Computed values

According to LAK, 2H-SnS2 (P-3m1) (at 6 GPa) has a theoretical E<sub>g</sub> of 1.5 eV. In the lab, SnS2 (P-3m1) at ambient pressure shows an optical gap of 2.29 eV (300 K, piezoreflectance).
At the LDA level, yttrium aluminum nitride (YAl<sub>3</sub>N<sub>4</sub>) (P3m1) shows a mean atomic volume of 12 Å³/atom.